crystal  symmetry  case  experimental value  functional  remark  result
Zn2Ge2P3Bi  C2  -  -  DFT-PBEsol  -  transverse elastic wave velocity in the polycrystal 2.693 km/s; θD from the mean sound velocity 317.8 K
BeHg3TeS3  R3m  uniaxial strain ∥ [1-100]: -1.6%  -  mBEEF  -  calculated energy band gap 0.77 eV
LaZrZnCd  I4/mmm  -  -  DFT-PBEsol  without LO-TO splitting  top zone-centre optical mode 189 1/cm
LaInOSe2  Aem2  -  -  AM05  -  volume per atom 22.6 Å^3/atom
Ta  Im-3m  uniaxial strain ∥ [111]: -1.2%  unstrained Ta (Im-3m): resistivity 13.5 μΩ cm (298 K), electron–phonon coupling constant 0.73 (tunnelling)  DFT (r2SCAN)  -  phonon-limited basal-plane resistivity at 300 K 14.37 μΩ-cm; c-axis resistivity due to electron-phonon scattering at 300 K 14.29 μΩ-cm; electron-phonon coupling strength λ 1.026; electron mean free path at 300 K 3.350 nm
ZnGa2STeSe2  P1  -  -  B3PW91  doubtful: it includes the strain energy of another functional's geometry  mixing enthalpy with respect to P1 ZnGa2SSe3 and P1 ZnGa2STe3 7.166 meV/atom
LaCeIr2Ga6  Amm2  biaxial ε∥ = -1%, (001) plane  -  DFT (r2SCAN)  -  density of electronic states g(E) within roughly 0.2 eV on either side of the Fermi level 0.861 states/eV per atom; strain energy per atom 1.075 meV/atom; ⟨σ∥⟩ (tension positive) -1.028 GPa
InGa3PSb2As  Pmm2  -  -  PET-MAD-S 1.6 (machine-learned potential)  -  volume per atom 26.5 Å^3/atom
RhP  Pnma  -  -  DFT-PBEsol  -  volume per atom 13.6 Å^3/atom
NaLaGeO4  P4/nmm  -  -  PET-OMat-S (machine-learned potential)  without LO-TO splitting  top zone-centre optical mode 799 1/cm
CuSnBi  F-43m  at 3 GPa  -  DFT-PBEsol  -  volume per atom 22.8 Å^3/atom
Pd2AuAgSn  P3m1  -  -  DFT (r2SCAN)  -  out-of-plane (c-axis) ρλ product 14.48 10⁻¹⁶ Ω m²
Co2AlSi2  P-3m1  -  -  DFT (r2SCAN)  -  volume per atom 12.0 Å^3/atom
rutile GeO2  P4_2/mnm  +3% shear, axes [001] and [110]  unstrained GeO2 (rutile-type, P42/mnm): highest zone-centre phonon 873 cm⁻¹ (300 K, micro-Raman spectroscopy)  vdW-DF-C09  without LO-TO splitting  top zone-centre optical mode 810 1/cm
cubic CaSiO3 perovskite  -  biaxial ε∥ = +4.5%, (110) plane  unstrained CaSiO3 (wollastonite, P-1): static permittivity 6.17 (293 K)  r²SCAN+D3(BJ)  -  static k value 42.3
La2AuZnSi2  P-6m2  -  -  DFT-PBEsol  -  ΔEf -0.75 eV/atom